Simulation summary

compound  symmetry  theory  remark  result  experiment
alpha-MnSO4  -  vdW-DF2  -  a 5.399 Å; unit cell dimension b 8.223 Å; cell length c 6.932 Å  a = 5.267, b = 8.046, c = 6.848 Å (diffraction, on the paper's own axes)
CdI2-type CoBr2  -  r²SCANh  -  a 3.754 Å; cell length c 6.371 Å  a = 3.728 Å (CdI2 type)
O'3-NaNiO2  C2/m, no. 12  r²SCAN+D3  -  a 5.305 Å; unit cell dimension b 2.815 Å; cell length c 5.516 Å; lattice angle β 110.76 degrees  a = 5.321, b = 2.844, c = 5.582 Å (powder diffraction, on the paper's own axes)
hexagonal SrIn2As2  P63/mmc, no. 194  PBE0  -  a 4.244 Å; cell length c 18.214 Å  a = 4.222, c = 18.11 Å (hexagonal EuIn2P2 type, single crystal, 200 K, single-crystal X-ray diffraction)
tetragonal FeGa3  P42/mnm, no. 136  BEEF-vdW  -  a 6.311 Å; cell length c 6.608 Å  a = 6.267, c = 6.56 Å (tetragonal, powder XRD)
Hg3AsS4Cl  P63mc  vdW-DF3-opt2  -  a 7.523 Å; cell length c 8.895 Å  a = 7.451, c = 9.003 Å (hexagonal)
rhombohedral Li2MoO4  R-3, no. 148  r²SCAN+D4  -  a 14.250 Å; cell length c 9.507 Å  a = 14.318, c = 9.576 Å (150 K, diffraction)
cubic GdPd3  Pm-3m, no. 221  BEEF-vdW  -  a 4.189 Å  a = 4.085 Å (304 K, X-ray diffraction)
rutile CrO2  -  revPBE  -  a 4.474 Å; cell length c 2.937 Å  a = 4.41, c = 2.91 Å (tetragonal)
beta-FeB  Pnma, no. 62  r²SCANh  -  a 5.520 Å; unit cell dimension b 2.931 Å; cell length c 4.141 Å  a = 5.501, b = 2.948, c = 4.06 Å (powder X-ray diffraction, on the paper's own axes)
rutile ZnF2  -  optB88-vdW  -  a 4.747 Å; cell length c 3.167 Å  a = 4.72, c = 3.14 Å (rutile)
cubic perovskite KMgF3  -  revPBE+D3  -  a 4.047 Å  a = 3.989 Å (cubic perovskite)
YCrO4  I41/amd  optB86b-vdW  -  a 7.115 Å; cell length c 6.248 Å  a = 7.089, c = 6.281 Å (zircon, 300 K, powder XRD)
Magnéli phase Ti4O7  -  DFT-PBEsol  -  a 5.559 Å; unit cell dimension b 6.863 Å; cell length c 7.096 Å; unit-cell parameter α 64.12 degrees; lattice angle β 71.15 degrees; angle between the a and b axes 75.18 degrees  a = 5.593 Å (X-ray diffraction, on the paper's own axes)
tetragonal WSi2  I4/mmm  DFT (r2SCAN)  -  a 3.211 Å; cell length c 7.800 Å  a = 3.2, c = 7.81 Å (C11b)
orthorhombic Mg2Cu  Fddd, no. 70  revTPSS  -  a 5.232 Å; unit cell dimension b 8.921 Å; cell length c 18.189 Å  a = 9.07 Å (oF48, on the paper's own axes)
hexagonal WC  -  BEEF-vdW  -  a 2.921 Å; cell length c 2.849 Å  a = 2.907, c = 2.837 Å (hexagonal)
monoclinic Ag2MoI4O14  C2/c, no. 15  r²SCAN+D4  -  a 12.497 Å; unit cell dimension b 5.635 Å; cell length c 17.385 Å; lattice angle β 99.35 degrees  -
columbite CoNb2O6  -  r²SCANh  -  a 14.107 Å; unit cell dimension b 5.719 Å; cell length c 5.027 Å  a = 14.134, b = 5.702, c = 5.038 Å (orthorhombic columbite, 2.5 K, Pbcn setting, diffraction, on the paper's own axes)
Pb4FeSb6S14  P21/c  BLYP  it relaxed far from the starting structure  a 4.311 Å; unit cell dimension b 20.226 Å; cell length c 16.594 Å; lattice angle β 94.06 degrees  -
hexagonal UB2  P6/mmm, no. 191  r²SCAN+D3  -  a 3.070 Å; cell length c 4.036 Å  a = 3.129, c = 3.989 Å (hexagonal)
monoclinic RbAuI3  C2/m, no. 12  DFT-PBE  -  a 13.524 Å; unit cell dimension b 8.078 Å; cell length c 9.052 Å; lattice angle β 115.66 degrees  a = 13.447, b = 7.873, c = 8.767 Å (single crystal, 200 K, single-crystal X-ray diffraction, on the paper's own axes)
GdAl2  Fd-3m  hybrid DFT (HSE06)  -  a 7.906 Å  a = 7.9 Å (powder)
L12 Zr3Al  -  HSEsol  -  a 4.334 Å  a = 4.381 Å (L1_2)
orthorhombic Sr2Si5N8  Pmn21, no. 31  PBE0  -  a 5.700 Å; unit cell dimension b 6.827 Å; cell length c 9.324 Å  -
marcasite-type OsSb2  -  rev-vdW-DF2  -  a 5.993 Å; unit cell dimension b 6.742 Å; cell length c 3.240 Å  a = 5.938, b = 6.696, c = 3.204 Å (298 K, diffraction, on the paper's own axes)
rock-salt TiC  Fm-3m, no. 225  r²SCANh  -  a 4.318 Å  a = 4.328 Å (rock-salt (B1), diffraction database reference)
NaCl-type LaS  -  AM05  -  a 5.809 Å  a = 5.84 Å (rock-salt)
monoclinic BeAl6O10  P21/c, no. 14  optB86b-vdW  -  a 8.974 Å; unit cell dimension b 13.901 Å; cell length c 9.607 Å; lattice angle β 90.03 degrees  -
cubic FeV2O4  -  rev-vdW-DF2  -  a 8.358 Å  a = 8.49 Å (H1_1 (spinel type), diffraction)
rock-salt CaTe  -  vdW-DF2  -  a 6.511 Å  a = 6.364 Å (B1)
beta-K3AlF6  I4/m, no. 87  DFT-PBEsol  -  a 13.295 Å; cell length c 8.584 Å  -